Computed values

Rh₄GdLiB₄ (space group F222) by r2SCAN → calculated density 7.39 g/cm³, decomposition energy (negative if stable) 46 meV/atom, cohesive energy 5.81 eV/atom, DOS at the Fermi level 0.18 per eV per atom
Cu₂ZrSi₂ (space group I4/mmm) by r2SCAN+rVV10 → heat of formation -0.52 eV/atom
BaCaFe2O5 (space group P4/mmm) by r2SCAN → maximum local magnetic moment 3.58 μB, magnetisation μ0M 0.00 T, ferromagnetic stabilization energy relative to the lowest competing magnetic order -367.1 meV per magnetic atom
Al₄W₃Ge₂ (space group C2) by r2SCAN → calculated density 9.90 g/cm³, decomposition energy (negative if stable) 36 meV/atom, cohesive energy 5.20 eV/atom, DOS at the Fermi level 0.27 per eV per atom
Fe₃CoRb₃O₈ (space group P1) by r2SCAN+U → magnetic moment per atom 0.00 μ_B/atom
MgHSI (space group P6₃mc) by HSE06 → calculated minimum vertical gap between the valence and conduction bands 4.41 eV
CuAgTl₂F₆ (space group Fm3̄m) by r2SCANh → volume per atom 15.3 A^3/atom
BiPoF (space group P3̄m1) by r2SCAN+rVV10 → heat of formation -1.14 eV/atom
KClO₄ (perchlorate of potash) (space group I4₁/a), no spin by PBE → volume per atom 16.3 A^3/atom [observed: KClO4 (Pnma): volume 14.80 Å³/atom (120 K, diffraction)]
SrNa₂As₂ (space group I4/mmm) by HSE06 → calculated band gap 0.00 eV
S₂F₄O (space group P1) by r2SCAN+D4 → heat of formation -1.40 eV/atom
AcF₃ (actinium(III) fluoride) (space group P6₃/mmc) by r2SCAN → calculated band gap 7.82 eV